Simulation summary

At the r²SCAN level, rhombohedral SrPdZn<sub>2</sub> [R3m, no. 160] shows a resistivity at 300 K of 18 μΩ cm.
According to PBEsol+D3(BJ), SrCa3Au4As4 [C2/m] (remark: doubtful: it includes the strain energy of another functional's geometry) has an energy of mixing from SrAuAs and CaAuAs in the P63/mmc structure of 3.745 meV/atom.
At the r²SCAN level, tetragonal La<sub>2</sub>PdCu [P4/mmm, no. 123] shows a lowest optical phonon at the zone centre (negative if imaginary) of 47.54 cm⁻¹.
At the PET-MAD-S 1.6 (machine-learned potential) level, trigonal ordered Mg<sub>0.125</sub>Hg<sub>0.875</sub>S<sub>0.125</sub>Se<sub>0.875</sub> [P3m1, no. 156] shows a volume of 29 Å³ per atom.
At the WC level, rhombohedral C<sub>3</sub>Si<sub>11</sub> [R3m, no. 160] shows a density of states within about 0.4 eV of the Fermi level of 0.143 states/eV per atom.
According to GGA-PBEsol, CuHg2GaSe4 [I-42m] has a lowest optical phonon at the zone centre (negative if imaginary) of 34.17 cm⁻¹.
At the PET-OMAD-S (machine-learned potential) level, Zr3Sc2Zn [P4/mmm] shows an elastic constant C44 of 46.75 GPa, a Poisson's ratio (Hill average) of 0.308, a longitudinal speed of sound in a polycrystal of 4.532 km/s, a transverse speed of sound in a polycrystal of 2.386 km/s and an elastic Debye temperature of 287.8 K.
According to LDA+U, rhombohedral CsErS<sub>2</sub> [R-3m, no. 166] (+1.2% isotropic strain within the (0001) plane) has a net moment of 0.8 μB per atom.
According to PET-OMat-S (machine-learned potential), Rh2B3 [P63/mmc] has a bulk modulus of 253 GPa.
At the r²SCAN level, monoclinic Cu<sub>2</sub>MgSnSSe<sub>3</sub> [Cm, no. 8] (using the Cu<sub>2</sub>CdSnSSe<sub>3</sub> cell parameters) shows a mean distance to the nearest neighbour of 2.402 Å and a mean distance from the Mg site to its 4 nearest neighbours of 2.576 Å.
At the GGA-PBEsol level, Hg2AlBiO6 [R3] shows an energy of formation of -1.2 eV per atom.
At the r2SCAN+SOC level, monoclinic PdAu<sub>2</sub> [C2/m, no. 12] shows a density of states within about 0.2 eV of the Fermi level of 0.337 states/eV per atom.
At the r²SCAN level, tetragonal BeAl<sub>2</sub>Se<sub>4</sub> [I-4, no. 82] shows a volume of 22 Å³ per atom.
At the PET-OMAD-S (machine-learned potential) level, monoclinic ordered Ba<sub>1.5</sub>Sr<sub>0.5</sub>Ag<sub>2</sub>S<sub>3</sub> [Cm, no. 8] shows a volume of 24 Å³ per atom.
At the BLYP level, cubic Li<sub>3</sub>PS<sub>4</sub> [P-43m, no. 215] shows a volume of 21 Å³ per atom.
Experimentally, NbCo2Al (Fm-3m) has an ordered moment of 0.67 μB (for Co). According to PBEsol+SOC, Heusler NbCo2Al [Fm-3m] has a density of states within about 0.2 eV of the Fermi level of 0.356 states/eV per atom, a largest spin moment on one atom of 1.004 μB and a largest orbital moment on one atom, in size of 0.036 μB.
Experimentally, unstrained Ca3SiO (Imma) has a band gap of 0.87 eV (powder, diffuse reflectance). At the HSE level, orthorhombic Ca<sub>3</sub>SiO [Imma, no. 74] (+2% biaxial (001) strain at constant perpendicular cell length) shows a computed smallest direct gap of 0.617 eV, an energy relative to the unstrained cell of 7.957 meV/atom and a mean in-plane stress, positive in tension of 2.920 GPa.
At the GGA-PBEsol level, La2MgZnN [P4/mmm] (at 1.5 GPa) (remark: without LO-TO splitting) shows a top optical phonon of 560 cm⁻¹.
According to DFT-LDA, cubic Zr<sub>4</sub>C<sub>3</sub>N [Pm-3m, no. 221] has a density of states within about 0.2 eV of the Fermi level of 0.205 states/eV per atom.
At the PET-OMat-S (machine-learned potential) level, Ca2DyS3 [P-3m1] shows an elastic constant C44 of 55.65 GPa, a Poisson's ratio (Hill average) of 0.234, a longitudinal speed of sound in a polycrystal of 5.508 km/s, a transverse speed of sound in a polycrystal of 3.246 km/s and an elastic Debye temperature of 380.3 K.
At the PET-OMat-S (machine-learned potential) level, rhombohedral BaZrP<sub>2</sub> [R-3m, no. 166] shows an energy of formation of -1.1 eV per atom.
At the r²SCAN level, tetragonal Nb<sub>3</sub>In [P4/mmm, no. 123] shows a density of states within about 0.2 eV of the Fermi level of 0.602 states/eV per atom, a Drude plasma energy (mean over directions) of 3.873 eV, a Drude plasma energy (in the basal plane) of 4.198 eV, a resistivity times mean free path, ρλ (mean over directions) of 15.58 10⁻¹⁶ Ω m², a resistivity times mean free path, ρλ (in the basal plane) of 13.75 10⁻¹⁶ Ω m² and a resistivity times mean free path, ρλ (along c) of 21.25 10⁻¹⁶ Ω m².
At the GGA-PBEsol level, tetragonal MnGaSn [I4mm, no. 107] (remark: not the ground state) shows an energy of formation of 0.1 eV per atom.
At the GGA-PBEsol level, SiC [Imm2] (at 4 GPa) shows a lowest optical phonon at the zone centre (negative if imaginary) of 301.2 cm⁻¹.
At the OFR2 level, tetragonal MgTaRh<sub>2</sub> [P4/mmm, no. 123] shows a volume of 15 Å³ per atom.
Experimentally, Co2B (Al2Cu type, I4/mcm) at ambient pressure has a saturation moment per atom of 0.507 μB (bulk magnetic measurements). According to GGA-PBEsol, tetragonal Co<sub>2</sub>B [I4/mcm, no. 140] (under an applied pressure of 8 GPa) has a net moment of 0.6 μB per atom.
At the rev-vdW-DF2 level, spinel CdGa<sub>2</sub>O<sub>4</sub> shows a volume of 12 Å³ per atom.
When CuAlO2 (R-3m) is measured, the thermal conductivity is 3.5 W/(m K) (delafossite, 298 K). At the GGA-PBEsol level, delafossite CuAlO<sub>2</sub> [R-3m, no. 166] shows a lowest optical phonon at the zone centre (negative if imaginary) of 152.2 cm⁻¹, a mean lattice thermal conductivity at 300 K of 61.15 W/(m K), a lattice thermal conductivity across the c axis at 300 K of 55.36 W/(m K), a lattice thermal conductivity along the c axis at 300 K of 72.74 W/(m K) and a mean lattice thermal conductivity at 300 K with a single isotope of each element of 62.02 W/(m K).
According to SevenNet-0 (machine-learned potential), cubic YScPdCu [F-43m, no. 216] has a lowest optical phonon at the zone centre (negative if imaginary) of 63.36 cm⁻¹.
According to r²SCAN, orthorhombic ordered Sc<sub>0.75</sub>In<sub>0.25</sub>N [Pmmm, no. 47] (-1.2% isotropic strain within the (010) plane) has an energy relative to the unstrained cell of 4.701 meV/atom and a mean in-plane stress, positive in tension of -5.233 GPa.
At the spline MEAM (force field) level, open-framework Si (Si24) [Cmcm] (+0.8% uniaxial strain along [010]) shows an energy relative to the unstrained cell of 0.513 meV/atom and a uniaxial stress, positive in tension of 0.726 GPa.
At the r²SCAN level, tetragonal SrIrRhB<sub>2</sub> [I-4m2, no. 119] shows a volume of 16 Å³ per atom.